First-principles data

CsCuO in Cmcm was studied in HSE06 with independent particles, where its ε_∞ (HSE06-IPA) equals 3.40 and its HSE06 absorption coefficient at 193 nm equals 47.68 per μm.
Within Boltzmann equation in PET-OMat, on a structure that the potential relaxed and DFT didn't, CaLa₂CoO₆ in R3̄ (temperature: 300) (remark: without scattering by spins) is found to have a lattice thermal conductivity along the b axis at 300 K from the Boltzmann transport equation with a machine-learning potential of 2.22 W/(m·K) and a phonon thermal conductivity along the c axis at 300 K from the BTE with an ML potential of 1.84 W/(m·K).
Within r²SCAN, Li₂Ti₄O₉ in P3̄c1 is found to have an average volume per atom of 10 A^3/atom.
Within HSE06, phase III KNO₃ is found to have a calculated E_g (direct) of 5.04 eV.
chalcopyrite MgSiAs₂ was studied in an independent-particle absorption spectrum (r2SCAN, shifted to HSE06's gap), where its maximum theoretical power conversion efficiency (PCE) of a solar absorber layer 50 nm thick equals 3.9 % and its calculated energy of the absorption threshold above the fundamental gap equals 0.75 eV.
Within r²SCAN, HfOS in P2₁3 is found to have a κ_ph,a (300 K, r2SCAN BTE) of 9.01 W/(m·K), a phonon thermal conductivity along b at 300 K from r²SCAN Boltzmann transport calculations of 9.01 W/(m·K), a lattice thermal conductivity κ_L in the c direction at 300 K from the phonon BTE with the r2SCAN functional of 9.01 W/(m·K), a Λ_50 at 300 K (phonon BTE, r2SCAN) of 56.9 nm, an isotropic average of the lattice thermal conductivity tensor at 300 K without isotopic disorder (phonon Boltzmann equation, r2SCAN meta-GGA) of 9.09 W/(m·K) and a τ_4ph⁻¹/τ_tot⁻¹ for heat-carrying modes (r2SCAN-BTE, T = 300 K) of 2.4 %.
Within r2SCAN+U, V₂F₇ in C2/c is found to have a rigidity modulus of 19 GPa and a Young's modulus E of 47 GPa.
BaSn3 in P63/mmc was studied in r²SCAN, where its calculated band gap equals 0.0 eV. Experimentally, it has a band gap of 0 eV (metallic, no gap).
Within r2SCAN+rVV10, Ca₃PbSe₄ in Pm3̄m is found to have a mass density of 4.99 g/cm³, an energy relative to competing phases of 13 meV atom⁻¹ and a cohesive energy (E_coh) of 4.48 eV/atom.
HfZrTaW₃ in R3m (spin-orbit: if heavy) was studied in the Boltzmann equation for a metal (on r2SCAN's electron-phonon coupling, with PBEsol's spin-orbit correction), where its resistivity due to electron-phonon scattering at 300 K equals 14.55 micro-ohm cm, its lowest principal value of ρ_e-ph at 300 K from r2SCAN with any correction for spin-orbit interaction equals 13.58 micro-ohm cm, its resistivity along the most resistive direction divided by that along the least resistive (r²SCAN, any spin-orbit correction included) equals 1.25, its electron mean free path λ at 300 K (r2SCAN, with any SOC correction) equals 14.1 nm, its τ_Drude (300 K, r2SCAN, SOC-corrected where applicable) equals 23.1 fs and its electrical resistivity of a square nanowire 8 nm wide at 300 K (r2SCAN, with any SOC correction) equals 33.9 micro-ohm cm.
Y₂GeP in Cmcm was studied in r²SCAN, where its mass density equals 5.09 g/cm³, its energy relative to competing phases equals 9 meV atom⁻¹, its cohesive energy (E_coh) equals 5.30 eV/atom and its N(E_F) equals 0.32 per eV per atom.
RaGeO3 in R-3m was studied in r²SCAN, where its net spin moment equals 0.0 μ_B/atom.
Li5Ni3N3 in P-62m was studied in PBEsol, where its electron-phonon resistivity at 300 K equals 3 micro-ohm cm.
Within r2SCAN, of the electrons alone, at long wavelengths, pyrochlore Sm₂Ti₂O₇ is found to have a refractive index anisotropy (Δn) of 0.000 and an index of refraction (n) of 2.344.
Li8Fe4O11 in P1 was studied in r2SCAN+U+rVV10, where its net spin moment equals 0.0 μ_B/atom.
Tl₆ZnCl₈ in Fm3̄m was studied in HSE06, where its calculated E_g (direct) equals 3.58 eV, its calculated E_gap with SO coupling equals 3.37 eV, its mass density equals 5.02 g/cm³ and its energy relative to competing phases equals 41 meV atom⁻¹.
Within PBEsol, Ni₄Zn₃Si in P4/mmm is found to have an electron-phonon resistivity at 300 K of 8 micro-ohm cm.
The (11-24) surface of SrAl(BO3)F2 in P-62c was studied in r²SCAN, where its E_surf equals 0.8 J/m2.
In₂Sn₃S₇ in P2₁/m was studied in HSE06, where its calculated E_g (direct) equals 1.01 eV.
Within PBEsol, a (123̄8) slab of TiNb₄Mo₃ in R3̄m is found to have a work function φ of 3.9 eV.
Within r²SCAN, Nd₂Mg₇ in R3̄m is found to have a r2SCAN electron-phonon resistivity at 300 K in the lowest-resistivity direction of 65.70 micro-ohm cm.
Cu₂SnTe₂S in Imm2 was studied in PBEsol, where its bulk elastic modulus equals 60 GPa.
The (10-10) surface of BaAg2Zn3 in P6/mmm was studied in r²SCAN, where its work function φ equals 2.1 eV.
DyNi3Be2 in P6/mmm was studied in r²SCAN, where its bulk elastic modulus equals 147 GPa.